With PW91, we obtain for trigonal ordered Ga0.25Al0.75N (#156) a mean atomic volume of 11 Å³/atom. With Tersoff (force field), we obtain for rhombohedral ordered Ge0.6Si0.4 (#166) ((0001) in-plane biaxial strain of -1.2%) a mean atomic volume of 21 Å³/atom. With MACE-MPA-0 (machine-learned potential), we obtain for In3GaAs3Sb (Amm2) a mean atomic volume of 30 Å³/atom. Calculations on ScLuO3 (P3m1) with DFT-PBEsol yield a mean atomic volume of 12 Å³/atom. Calculations on orthorhombic disilicon dinitride oxide (#44) with DFT-r2SCAN yield a mean atomic volume of 12 Å³/atom. As measured, Si2N2O (Cmc21) has a volume of 11.70 Å³/atom (diffraction). Calculations on osbornite (titanium mononitride) ((001) in-plane biaxial strain of -0.75%) with DFT-PBE yield a mean atomic volume of 9 Å³/atom. In experiments on unstrained TiN (Fm-3m), the volume is 9.51 Å³/atom (diffraction). With rigid-ion Morse (force field), we obtain for CaZnO2 (P-4m2) (remark: doubtful: it relaxed to a cell whose proportions differ from the given one's by over 8%) a mean atomic volume of 13 Å³/atom. With PET-OMat-S+D3(BJ) (machine-learned potential), we obtain for PbCd3Se4 (Cm) (-2.4% biaxial strain in the (100) plane) a mean atomic volume of 28 Å³/atom.